DFT results

Ba3U4N9 (R-3m) | DFT (r2SCAN) | net magnetic moment: 0.2 μB/atom
ScPtCu (Cmcm) | DFT (r2SCAN) | unscreened plasma energy of free electrons: 4.71 eV | least unscreened plasma energy over polarisations: 4.20 eV | lowest plasmon: 12.81 eV | plasmonic quality −ε1/ε2 at 633 nm: 0.15 | sunlight absorbed by an opaque piece: 36 % | daylight through a 10 nm film: 29 %
CuInHfSe2S (Cmcm) | DFT (r2SCAN) | formation energy: -1.0 eV/atom
Sr6Sb3As (P21/c) | r²SCAN+SOC | valence spin splitting: 0.00 meV | valence spin splitting coefficient α: 0.00 eV Å | conduction spin splitting: 0.00 meV | conduction spin splitting coefficient α: 0.00 eV Å
Nb2VIr (Ama2) | DFT (r2SCAN) | interband ε2 (3 eV): 18 | interband ε2 (5 eV): 14
Fr3Au4 (Cmcm) | DFT (r2SCAN) | resistivity times mean free path along worst axis: 148 ×10⁻¹⁶ Ω m²
Sr2Pt3ZnSi4 (P-4m2) | DFT (r2SCAN) | volume: 18 Å³/atom
Ba2AgAuAs2 (P-6m2) | r²SCAN+rVV10 | bulk modulus: 57 GPa
T′-phase neodymium cuprate | hybrid DFT (HSE06) (remark: 4f moments left out) | sizes of the largest moments within atomic spheres (Cu): 0.66 μB; vs measured: ordered moment 0.4 μB (single crystal, for Cu, 78 K, neutron diffraction)
RbCuUSe4 (P2_1/m) | r²SCAN+rVV10 | sizes of spin moments (with spin-orbit coupling, U): 1.40 μB | net spin moment (with spin-orbit coupling): 1.13 μB per formula unit
Cs2Ag2HfS4 (C222) | r²SCAN+rVV10 | formation energy: -1.2 eV/atom
C9H14N4O3 (Pc) | hybrid DFT (HSE06) | computed band gap: 4.6 eV
ScTiSb (I4/mmm) | DFT (r2SCAN) | elastic constant (C11): 118 GPa | elastic constant (C12): 57.9 GPa | elastic constant (C13): 63.8 GPa | elastic constant (C33): 178 GPa | elastic constant (C44): 49.4 GPa | elastic constant (C66): 89.7 GPa
Sc2MgZn3 (P4/mmm) | DFT (r2SCAN) | electrons per atom (filled shells, Sc 3d): 2.2 | band centre from the Fermi level (filled shells, Sc 3d): -1.67 eV | electrons per atom (filled shells, Zn 3d): 10 | band centre from the Fermi level (filled shells, Zn 3d): -7.44 eV
Rb2SiCl6 (Fm-3m) | r²SCAN+rVV10 | formation energy: -1.9 eV/atom
Ca2GaVO6 (P2_1/c) | r²SCAN+SOC | valence spin splitting: 0.00 meV | valence spin splitting coefficient α: 0.00 eV Å | conduction spin splitting: 0.00 meV | conduction spin splitting coefficient α: 0.00 eV Å
V2Ru3Zn (P4/mmm) | DFT (r2SCAN) | formation energy: -0.4 eV/atom
PdSiTe3 (C2/m) | hybrid DFT (HSE06) | computed least direct gap: 1.30 eV | computed band gap with spin-orbit coupling: 1.11 eV | computed least direct gap with spin-orbit coupling: 1.31 eV
CsRb2AlAs2 (Ibam) | r²SCAN+SOC | valence spin splitting: 0.00 meV | valence spin splitting coefficient α: 0.00 eV Å | conduction spin splitting: 0.00 meV | conduction spin splitting coefficient α: 0.00 eV Å
ScZr2SnC (P4/mmm) | DFT (r2SCAN) | wavelength (dip in reflectance): 490 nm | reflectance (dip in reflectance): 40 %
EuNpO4 (C2/c) | DFT (r2SCAN) | energy above hull: 0.0 meV/atom | cohesive energy: 6.37 eV/atom | density: 9.31 g/cm³ | formation energy with spin-orbit coupling: -3.416 eV/atom
LuNiAl (P-62m) | DFT (r2SCAN) | unscreened plasma energy of free electrons: 4.43 eV | least unscreened plasma energy over polarisations: 3.62 eV | lowest plasmon: 16.15 eV | sunlight absorbed by an opaque piece: 39 % | daylight through a 10 nm film: 23 % | width of hyperbolic range: 0.00 eV
InAlSe3 (C2/m) | r²SCAN+rVV10 | hole density of states mass: 4.3 m_e | effective density of valence states at 300 K: 2.2e+20 per cm³ | distance to the next valence band: 0.21 eV
δ-gallium (R-3m) | DFT (r2SCAN) | states at the Fermi level: 0.34 per eV per atom
Pd4Cu3Ga2 (P-3m1) | DFT (r2SCAN) | width of hyperbolic range: 0.00 eV | mean interband ε2 from 800 to 2500 nm: 39
CaSn(SO4)2 (P-3m1) | DFT (r2SCAN) | formation energy: -1.8 eV/atom
Y6Rh5Pt (Cmmm) | DFT (r2SCAN) | states at the Fermi level: 0.48 per eV per atom
CaPdAuBi (F-43m) | DFT (r2SCAN) | states at the Fermi level per eV per atom of its element (Ca 3d): 0.32 | states at the Fermi level per eV per atom of its element (Pd 4d): 0.17 | states at the Fermi level per eV per atom of its element (Au 5d): 0.068 | states at the Fermi level per eV per atom of its element (Bi 6s): 0.021 | states at the Fermi level per eV per atom of its element (Bi 6p): 0.41
Sr2PdIn8 (P4/mmm) | DFT (r2SCAN) | permittivity at 633 nm (ε1): -21 | permittivity at 633 nm (ε2): 20
TiAuGa2 (P4/mmm) | DFT (r2SCAN) | mean Bader charge (Ti): 1.32 e | mean Bader charge (Au): -1.19 e | mean Bader charge (Ga): -0.07 e
BaNiIO6 (P312) | r²SCAN shifted to the HSE06 gap | refractive index at long wavelengths: 2.01 | electronic permittivity: 4.04 | refractive index at 589 nm: 2.21 | birefringence at long wavelengths: 0.262 | birefringence at 589 nm: 0.496 | onset of direct absorption at 1 per μm: 2.32 eV
Sr2AgGa3Sn4 (P-4m2), 119Sn Mössbauer spectroscopy | DFT (r2SCAN) | mean isomer shift against CaSnO3 or SnO2: 2.15 mm/s